{"compound": "L21 MnCo2Al", "system": "-1.5% (001) biaxial strain", "method": "DFT (r2SCAN)", "net moment [μB/atom]": 1.11, "observed": "unstrained MnCo2Al (Fm-3m): saturation moment per atom = 0.99 μB (polycrystal, 5 K, SQUID magnetometry)"}
{"compound": "YMn3Al3GaO12", "space_group": "R-3, No. 148", "system": "parallel spin alignment", "method": "hybrid DFT (HSE06)", "net moment [μB/atom]": 0.60}
{"compound": "Pd4Co5", "space_group": "I4/mmm, No. 139", "method": "DFT (PBEsol)", "remark": "doubtful", "net moment [μB/atom]": 1.14}
{"compound": "Ce2AsCl2I", "space_group": "P4mm, No. 99", "method": "DFT-LDA", "net moment [μB/atom]": 0.30}
{"compound": "NiCu2Mn2O6", "space_group": "R3, No. 146", "method": "B1WC", "net moment [μB/atom]": 0.18}
{"compound": "Na4IrS4", "space_group": "C2/m, No. 12", "method": "optB88-vdW", "remark": "not the ground state", "net moment [μB/atom]": 0.32}
{"compound": "V2Pt3S4Se6", "space_group": "P3m1", "system": "-1.5% biaxial strain in the (0001) plane", "method": "HSE06+D3(BJ)", "net moment [μB/atom]": 0.14}
{"compound": "MnCoPtAu6", "space_group": "Cm, No. 8", "method": "DFT (PBEsol)", "net moment [μB/atom]": 0.68}
{"compound": "Cu2CrI6", "space_group": "R3, No. 146", "method": "optPBE-vdW", "net moment [μB/atom]": 0.30}
{"compound": "Ti2Fe2In", "space_group": "P4/mbm, No. 127", "method": "DFT (r2SCAN)", "remark": "doubtful", "net moment [μB/atom]": 0.59}
{"compound": "UAuGa", "space_group": "P6_3/mmc, No. 194", "method": "hybrid DFT (HSE06)", "net moment [μB/atom]": 1.06}
{"compound": "GdCoPbSi2", "space_group": "Aem2", "system": "at 5 GPa", "method": "DFT (r2SCAN)", "net moment [μB/atom]": 1.39}